Hf2Zr2C [C2/m] by DFT-r2SCAN → density of states N(E) averaged over approximately EF ± 0.4 eV 0.711 states/eV per atom, G_Hill 65.77 GPa, Young's modulus E in the Hill approximation 166.8 GPa, VRH Poisson's ratio 0.268, longitudinal wave speed cL in a polycrystal 4.663 km s⁻¹, transverse wave speed cT in a polycrystalline solid 2.625 km s⁻¹
Mg₂CuGaS₄ [I-42m], silver-for-copper substitution, 1/5 substitution by AM05 → computed widest gap in the density of states around EF 1.688 eV, computed occupied-unoccupied gap 1.688 eV
BaCdOPo [P63mc], (11-20) surface, 4.5 Å film by DFT-PBEsol → ionization energy 4.55 eV
Mg₃RhGa₂ [Immm] by PET-MAD-S 1.6 (machine-learned potential) (remark: doubtful: it relaxed to a cell whose proportions differ from the given one's by over 8%) → lowest optical phonon frequency at Γ (imaginary shown as negative) 55.48 1/cm
Cu₂ZnGeTe₄ [I-42m], silicon-for-tellurium substitution, 1/16 substitution by DFT-HSE06 (remark: doubtful: it includes the strain energy of another functional's geometry) → substitutional energy 2.54 eV
La₂Ir₂Cu [C2/m], neutral antisite copper on the iridium sublattice, 30-atom simulation cell, with respect to the elemental phases by DFT-PBEsol (remark: doubtful: it relaxed to a cell whose proportions differ from the given one's by over 8%) → formation energy E_f 0.86 eV
Mo₄S₅Se₂Te [Pm], 2D form, thickness of 3 layers by rVV10 → reciprocal of the direction-averaged inverse hole effective mass 1.329 m0
ZrFe₄SiGe [Cmmm] by DFT-HSE06 (remark: doubtful) → V/N 14.4 Å³ per atom
fluorite-type NpH₂ (1 1 1) surface, t_film = 11.8 Å by PBEsol+SOC (remark: not the ground state; doubtful: differences from other cells or methods may come from unequal k-meshes, smearings or other settings) → net magnetic moment μ 1.18 μ_B/atom
LiNiSO4F [P-1] by DFT-HSE06 → lattice parameter a 5.127 Å, b lattice parameter 5.386 Å, lattice parameter c 7.217 Å
AuAgSn₂ (0 0 1) surface [P2₁/m], t_film = 21.1 Å by DFT-r2SCAN → mean nearest-neighbour (NN) spacing 2.831 Å, film thickness measured between the outermost atomic centers 20.32 Å, minimum nearest-neighbour distance 2.767 Å
half-Heusler ZrNiGe [F-43m], P substituting for Ge, 1 in 8 by PET-MAD-S 1.6 (machine-learned potential) → substitutional energy -0.54 eV
SrPdSb (1 0 0) surface [I4₁md], t_film = 11.2 Å by DFT-HSE06 → computed band gap 0.00 eV
YAlSi (10-10) surface [P-62m], t_film = 12.1 Å by DFT-PBEsol → E_vac − EF 3.17 eV
Bi₃AsSe₃O₄ [Amm2] by SCAN+rVV10 (remark: doubtful: it includes the strain energy of another functional's geometry) → ΔH_mix relative to Bi₄Se₃O₄ (Amm2) and As₄Se₃O₄ (Amm2) -16.00 meV/atom
ScPdGa [P-6m2], (11-20) surface, 13.1 Å film by DFT-r2SCAN → computed band gap 0.00 eV
clinopyroxene MgGeO3 [C2/c], Ag substituting for Mg (site 1 of 2), 1 in 8 by DFT-r2SCAN → lattice parameter a 9.678 Å, b lattice parameter 9.102 Å, lattice parameter c 5.168 Å, mean distance between the dopant and its 6 nearest neighbours 2.245 Å, relative change in volume per atom 2.694 %
Mg₂Sc₃Ag [P4/mmm] by DFT-PBEsol → density of states N(E) averaged over approximately EF ± 0.4 eV 1.091 states/eV per atom
delafossite AgInO2 [R-3m] by SCAN0 → computed widest gap in the density of states around EF 2.594 eV, computed occupied-unoccupied gap 2.594 eV; vs lab value: optical gap 1.9 eV (optical onset)
La₂Pd₄GaAs₃ [P-4m2], neutral antisite arsenic on the palladium sublattice (site 2 of 3), 30-atom simulation cell by DFT-HSE06 → density of states N(E) averaged over approximately EF ± 0.4 eV 0.342 states/eV per atom
ZrSi2O6 [C2/c], (001) surface, 10.2 Å film by DFT-r2SCAN → electron affinity 2.60 eV
VSnS₄ [C2/m], 2D form, 1 layer thick by r2SCAN+D3(BJ) (remark: doubtful: it includes the strain energy of another functional's geometry) → E_f -0.64 eV atom⁻¹
TaNb5S8 [Pm] by DFT-PBEsol → E_f -1.25 eV atom⁻¹
Ga₃Al₂P₃Sb₂ [Cm], neutral phosphorus monovacancy (site 1 of 2), 30-atom simulation cell by DFT-HSE06 → computed occupied-unoccupied gap 0.000 eV